First-principles data

Within DFT-r2SCAN, ordered Ta0.1875Nb0.8125 (No. 38) is found to have an E_f of 0.00 eV/atom.

Within DFT-r2SCAN, the Ti8Si (301) surface (No. 139) is found to have an E_surf of 2.03 J/m^2.

Within DFT-r2SCAN, the CaGa2Sb2 (10-11) surface (No. 166) is found to have an E_surf of 0.65 J/m^2.

LiMgN (No. 62) was studied in r2SCAN+rVV10, where its crystal density equals 2.44 g/cm^3, its energy above the convex hull of competing phases equals -63 meV per atom and its atomisation energy per atom equals 3.55 eV/atom. Experimentally, LiMgN (antifluorite type) has a density of 2.41 g/cm³.

Within DFT-r2SCAN, the Sr5Cd3 (001) surface (No. 140) (remark: on the Cd side of (001), next to Cd and Sr) is found to have a r2SCAN dissociative adsorption energy of H2 (adjacent fragments) of -0.73 eV.

TmMgAu (No. 189) was studied in DFT-r2SCAN (remark: 4f levels left out), where its calculated band gap Eg equals 0.00 eV.

Within r2SCAN+rVV10, La4IrTe3 (No. 65) is found to have an E_f of -1.56 eV/atom.

Within DFT-r2SCAN, TaW4 (R-3m) is found to have a net magnetic moment μ of 0.00 μB per atom.

Within RPBE, the Hf4GaSi (211) surface (No. 124) (remark: on (211), with the saddle 2.29 eV below the gas) is found to have a RPBE activation energy for N2 dissociation from the gas phase of 0.00 eV.

the Y3In (10-11) surface (No. 194) was studied in DFT-PBEsol, where its work function equals 3.09 eV.

An isolated Li solute atom in LiHf24Si15 (No. 44) was studied in DFT-r2SCAN (remark: with the Li on Hf), where its dopant solution energy equals 0.75 eV, its dopant solution enthalpy ΔH_sol at the solid solubility limit equals 0.82 eV, its solute misfit volume ΔV equals -2.8 Å3 and its dopant–vacancy binding energy equals 0.45 eV.

TaNb4C4 (No. 87) was studied in DFT-r2SCAN, where its cell volume per atom equals 12.3 Å³ per atom.

Within DFT-HSE06, Cu2GeSeS2 (Cc) is found to have a calculated band gap Eg of 1.09 eV.

the CuHg2AlSe4 (102) surface (No. 82) was studied in r2SCAN+rVV10, where its E_vac − E_CBM (semilocal DFT) equals 5.16 eV and its ionization potential (semilocal DFT) equals 5.30 eV.

MnGaAl2 (No. 139) was studied in DFT-r2SCAN, where its crystal density equals 5.07 g/cm^3, its energy above the convex hull of competing phases equals 23 meV per atom, its atomisation energy per atom equals 3.50 eV/atom and its N(EF) equals 0.33 per eV per atom.

Within r2SCAN+rVV10, CsInTe (Pnma) is found to have a cell volume per atom of 41.7 Å³ per atom.

Within DFT-r2SCAN, Hf24FeGe15 (Imm2) is found to have a crystal density of 12.04 g/cm^3, an energy above the convex hull of competing phases of 30 meV per atom, an atomisation energy per atom of 6.09 eV/atom and a N(EF) of 0.60 per eV per atom.

Within DFT-r2SCAN, the (210) surface of NbMn (Pm-3m) (no spin) is found to have an E_surf of 3.24 J/m^2.

Within r2SCAN+rVV10, LiPdSn2 (No. 160) is found to have a cell volume per atom of 21.0 Å³ per atom.

Within the study of a defect in HSE06 (with r2SCAN's lattice and size correction), fluorine in an interstitial position in InAl2P3 (No. 9) is found to have a HSE06 donor ionization energy of 1.77 eV, a defect acceptor ionization energy EA − EV calculated with HSE06 of 0.56 eV and an ionisation energy of the defect's deepest level with respect to the nearer band edge (HSE06) of 0.56 eV.

Within r2SCAN+U+rVV10, manganochromite (MnCr2O4) is found to have a cell volume per atom of 10.7 Å³ per atom. As measured, it has a volume of 10.72 Å³/atom (diffraction).

AlHf23N12 (Pmm2) was studied in DFT-PBEsol, where its crystal density equals 13.25 g/cm^3, its energy above the convex hull of competing phases equals 83 meV per atom and its N(EF) equals 0.44 per eV per atom.

The (211) surface of ScPt2Sn (Fm-3m) was studied in DFT-r2SCAN, where its E_surf equals 1.13 J/m^2.

The (101) surface of ZnBe2Te3 (Cc) was studied in r2SCAN+rVV10, where its E_surf equals 0.52 J/m^2.

Within DFT-HSE06, LiPr2(CN2)2F3 (No. 15) (remark: 4f levels left out) is found to have a calculated band gap Eg of 4.96 eV.

Zn32CTe24Se8 (Cmm2) (no spin) was studied in r2SCAN+rVV10, where its E_f equals -0.50 eV/atom.

Within DFT-r2SCAN, Ga4TiO8 (No. 12) is found to have a calculated band gap Eg of 2.98 eV.

InGa2Sb3 (Cc) was studied in r2SCAN+rVV10, where its surface area fraction of the dominant form on the equilibrium crystal shape equals 27 %.

Ni3PtSi4 (No. 6) was studied in DFT-r2SCAN, where its shear modulus equals 93 GPa and its modulus of elasticity in tension equals 238 GPa.

ordered Sb2Te1.5S1.5 (No. 8) was studied in optB86b-vdW, where its net magnetic moment μ equals 0.00 μB per atom.

Within the study of adsorption in HSE06 (starting from r2SCAN's structures), the LaCu3 (10-10) surface (No. 194) is found to have a HSE06-calculated hydrogen adsorption energy ΔE_H of -0.49 eV.

Within DFT-r2SCAN, the CaCu5 (11-21) surface (No. 191) is found to have a work function of 3.75 eV.